{"formula": "ordered In0.4Al0.6N", "sg": "R-3m", "case": "ε_[11-20] = +1%, uniaxial", "xc": "r2SCAN", "volume [Å³ per atom]": 10.0}
{"formula": "Mg5SrTe6", "sg": "C2/m", "xc": "MACE-MPA-0 (machine-learned potential)", "bulk modulus [GPa]": 42}
{"formula": "AuLiAs2", "sg": "C2/m", "xc": "TASK", "remark": "doubtful", "electron effective mass [electron masses]": 0.27}
{"formula": "ordered Hf1.5Zr0.5OS", "sg": "P3m1", "xc": "WC", "calculated band gap [eV]": 0.00}
{"formula": "AuMgCsS2", "sg": "Cmme", "xc": "r2SCAN", "lowest optical phonon at the zone centre (negative if imaginary) [cm⁻¹]": 29.31, "mean electronic relative permittivity": 4.348, "long-wavelength refractive index (mean over directions)": 2.085}
{"formula": "ZrNbAl3Ga", "sg": "R3m", "xc": "HSE06", "density of states within about 0.4 eV of the Fermi level [states/eV per atom]": 0.339, "shear modulus (Hill average) [GPa]": 97.68, "Young's modulus (Hill average) [GPa]": 236.5, "highest zone-centre vibration of the computed cell [cm⁻¹]": 495.7, "energy of mixing from ZrNbAl4 and ZrNbGa4 in the F-43m structure [meV/atom]": -26.43, "Poisson's ratio (Hill average)": 0.210}
{"formula": "Ga2PbTe4", "sg": "Cccm", "xc": "r2SCAN", "formation energy [eV per atom]": -0.42}
{"formula": "In2Al4P5Bi", "sg": "P3m1", "xc": "HSE06", "calculated smallest direct gap [eV]": 0.517}
{"formula": "stannite ZnCu2GeS4", "sg": "I-42m", "xc": "PET-MAD-S 1.6 (machine-learned potential)", "lowest optical phonon at the zone centre (negative if imaginary) [cm⁻¹]": 78.79}
{"formula": "Ti5Mn3Ge4", "sg": "C2/m", "xc": "PBEsol+DMFT", "largest lasting moment of a d shell in the paramagnet [μB]": 2.515, "largest instantaneous moment of a d shell [μB]": 2.952}
{"formula": "WNbS4", "sg": "P2/m", "xc": "vdW-DF2", "remark": "doubtful: the cell and its end members may not have kept one structure", "energy of mixing from NbS2 and WS2 in the P-3m1 structure [meV/atom]": 1.715}
{"formula": "scheelite-type MoCaO4", "case": "+3% strain along [110], no Poisson relaxation", "expt.": "unstrained MoCaO4 (tetragonal scheelite, I41/a): band gap 4.5 eV (single crystal, optical absorption)", "xc": "HSE06", "calculated band gap [eV]": 5.05}
{"formula": "Mg2CdZnS4", "sg": "R3m", "xc": "PET-MAD-S 1.6 (machine-learned potential)", "lowest optical phonon at the zone centre (negative if imaginary) [cm⁻¹]": 66.47}
{"formula": "ordered MgSe0.5Te0.5", "sg": "I-42d", "case": "biaxially strained by -0.75% in the (100) plane", "xc": "PET-OMat-S (machine-learned potential)", "energy relative to the unstrained cell [meV/atom]": 0.375, "mean in-plane stress, positive in tension [GPa]": -0.279}
{"formula": "AlBNAs", "sg": "R3m", "xc": "revM11", "calculated smallest direct gap [eV]": 6.367}
{"formula": "Lu4N3", "sg": "I4/mmm", "xc": "r²SCAN+SOC", "density of states within about 0.2 eV of the Fermi level [states/eV per atom]": 0.278}
{"formula": "ordered W1.5Mo1.5Pt", "sg": "P-4m2", "xc": "r2SCAN", "volume [Å³ per atom]": 15.5}
{"formula": "In2Mg2CaN4", "sg": "Cm", "xc": "LDA", "electron effective mass [electron masses]": 0.14}
{"formula": "ZnN6", "sg": "P2_1/c", "case": "biaxially strained by +1.5% in the (100) plane", "xc": "r²SCAN+D3(BJ)", "calculated smallest direct gap [eV]": 4.275}
{"formula": "Cu2SmGe2", "sg": "I4/mmm", "xc": "rMS-RPBEl", "remark": "not the ground state", "density of states within about 0.2 eV of the Fermi level [states/eV per atom]": 1.383, "spin polarisation near the Fermi level [%]": 77.77, "largest spin moment on one atom [μB]": 5.367}
{"formula": "AgCuSrGeS3Se", "sg": "P1", "case": "external pressure of 4 GPa", "xc": "PBEsol", "longest distance from Cu to its first shell of neighbours [Å]": 2.371, "change in volume [%]": -6.789}
{"formula": "ordered Zr0.75Ti0.25S2", "sg": "R-3m", "xc": "rVV10", "volume [Å³ per atom]": 22.8}
{"formula": "rock salt YP", "sg": "Fm-3m", "xc": "LDA", "bulk modulus [GPa]": 96}
{"formula": "PdYP", "sg": "P6_3/mmc", "case": "biaxially strained by +3% in the (0001) plane", "xc": "PBEsol", "remark": "doubtful: the average over energy may be far from the value at the Fermi level itself, and can even change the other way", "density of states within about 0.2 eV of the Fermi level [states/eV per atom]": 0.368}
{"formula": "V2AlC", "sg": "R-3m", "xc": "rVV10", "density of states within about 0.2 eV of the Fermi level [states/eV per atom]": 0.890, "mean Fermi velocity [10⁵ m/s]": 2.335, "energy relative to the P63/mmc structure [meV/atom]": 91.05}
{"formula": "ordered In0.8Al0.2P0.8As0.2", "sg": "Imm2", "case": "under biaxial strain of +3% in the (010) plane, other dimensions fixed", "xc": "HSE06", "mean distance to the nearest neighbour [Å]": 2.562, "shortest distance from Al to its first shell of neighbours [Å]": 2.487, "longest distance from Al to its first shell of neighbours [Å]": 2.511}
{"formula": "PbW2P", "sg": "Cmm2", "xc": "PBEsol", "density of states within about 0.4 eV of the Fermi level [states/eV per atom]": 0.587, "highest zone-centre vibration of the computed cell [cm⁻¹]": 378.1}
{"formula": "VRh2Ga", "sg": "Fm-3m", "xc": "PBEsol+DMFT", "calculated band gap [eV]": 0.00}
{"formula": "Ta3Ti2", "sg": "C2/m", "xc": "SevenNet-0 (machine-learned potential)", "formation energy [eV per atom]": -0.01}
{"formula": "VLaNaO4", "sg": "P4/nmm", "xc": "vdW-DF-cx", "remark": "not the ground state", "density of states within about 0.4 eV of the Fermi level [states/eV per atom]": 0.444, "spin polarisation near the Fermi level [%]": 65.79, "largest spin moment on one atom [μB]": 0.696}
{"formula": "Al7As5Sb2", "sg": "R3m", "case": "at 3 GPa", "xc": "r2SCAN", "calculated band gap [eV]": 0.68}
{"formula": "PbSiAs2", "sg": "I-42d", "xc": "PBEsol", "remark": "without LO-TO splitting", "highest zone-center phonon [cm⁻¹]": 397}